Crystal  Space group  Case  Method  Remark  Result  experiment
SrMg2N2  P-3m1, trigonal  +1.6% uniaxial strain along [11-20]  HSE06@PBE  -  computed electronic band gap 2.91 eV  -
ZrAg2Zn  Fm-3m, cubic  -  DFT (PBEsol)  -  K0 125 GPa  -
hcp Hf  P63/mmc  -  DFT (PBEsol)  -  K0 115 GPa  bulk modulus 109 GPa (300 K)
Pb2SnSe2Te  I4/mmm, tetragonal  -  DFT (PBEsol)  -  volume 29.3 A^3/atom  -
zinc-blende AlAs  F-43m  +1.5% uniaxial strain along [001]  DFT (PBEsol)  -  density ρ 3.676 g/cm3; average nearest-neighbor distance 2.464 Å; minimum first-shell distance around As 2.464 Å; longest As–neighbour distance in the first coordination sphere 2.464 Å; average Poisson strain -0.490 %  unstrained AlAs (F-43m): density 3.73 g/cm³ (300 K)
RbLaO2  R-3m, rhombohedral  at 2.5 GPa  HSE06@PBE  -  computed Eg^dir 4.847 eV  -
Co2HfSi2  I4/mmm, tetragonal  -  DFT (PBEsol)  -  volume 13.0 A^3/atom  -
CSi3  P3m1, trigonal  -  PET-OMAD-S (machine-learned potential)  -  volume 14.4 A^3/atom  -
antifluorite dipotassium monosulfide  -  at 8 GPa  PBE+D3  -  volume 26.5 A^3/atom  K2S (Fm-3m) at ambient pressure: volume 33.65 Å³/atom (diffraction)
wurtzite boron monophosphide  -  +2.4% biaxial strain in the (11-20) plane  SCAN  doubtful  CBM effective mass 0.35 m_e  unstrained BP (zincblende, F-43m): electron mass 0.67 m_e (300 K)
ScPbSe2  P4/mmm, tetragonal  -  vdW-DF-cx  doubtful: it includes the strain energy of another functional's geometry  energy of mixing ΔE_mix (reference states: ScSe and PbSe, both in space group Fm-3m) 242.8 meV/atom  -
GaAs (gallium monoarsenide)  -  +1.2% biaxial strain in the (001) plane  PET-MAD-S 1.6 (machine-learned potential)  -  strain energy per atom 1.983 meV/atom; average in-plane stress (σxx + σyy)/2 (tensile > 0) 1.181 GPa  -
InAlP2  P-4m2, tetragonal  -  DFT-LDA  -  harmonic average of the effective mass of holes over crystal directions 0.239 m_e  -
β-cristobalite-type GeO2  I-42d  -  mBJ  -  computed electronic band gap 6.31 eV  GeO2 (rutile, P42/mnm): band gap 4.68 eV (10 K, optical absorption)
AlB2-type scandium diboride  -  -  DFT (PBEsol)  -  Debye temperature from elastic constants 1119 K  Debye temperature 790 K (calorimetric)
ZnO (zinc monoxide)  -  -2.4% biaxial strain in the (0001) plane, other dimensions held  PET-MAD-S 1.6 (machine-learned potential)  -  strain energy per atom 14.78 meV/atom; average in-plane stress (σxx + σyy)/2 (tensile > 0) -8.718 GPa  -
3R-tungsten(IV) selenide  -  -  HSE06@PBE  -  computed electronic band gap 1.42 eV  WSe2 (phase not stated): band gap 1.2 eV (multilayer, approximate)
TaNbN2  P-6m2  1 + 1 superlattice  rSCAN  -  electronic DOS in a window of about ±0.4 eV centered on the Fermi energy 0.073 states/eV per atom  -
chalcopyrite lithium gallium ditelluride  -  -  PET-OMAD-S (machine-learned potential)  without LO-TO splitting  highest-frequency Γ mode without LO–TO splitting 325 cm^-1  highest zone-centre phonon 340 cm⁻¹ (Raman and infrared spectra)
InScN2  R3m  -  DFT (PBEsol)  -  low-frequency dielectric constant 12.6  -
Li2PdO2  Immm  -2.25% uniaxial strain along [010]  MACE-MPA-0 (machine-learned potential)  -  volume 10.7 A^3/atom  unstrained Li2PdO2 (Immm): volume 10.41 Å³/atom (diffraction)
HfN  Fm-3m  on the lattice of HfC  r2SCAN meta-GGA  -  bulk resistivity at room temperature 25.7 μΩ·cm  unstrained HfN (cubic, Fm-3m): resistivity 33 μΩ cm (298 K)
Al3InP4  P-43m, cubic  -  DFT (PBEsol)  -  orientation-averaged phonon thermal conductivity at room temperature 29.50 W/m·K; orientation-averaged phonon thermal conductivity at room temperature for isotopically pure material 29.58 W/m·K  -
cubic boron monoarsenide  -  +3% uniaxial strain along [111]  DFT-LDA  -  computed electronic band gap 1.24 eV  unstrained BAs (cubic (zinc blende), F-43m): band gap 1.82 eV (single crystal, 300 K, UV-visible absorption)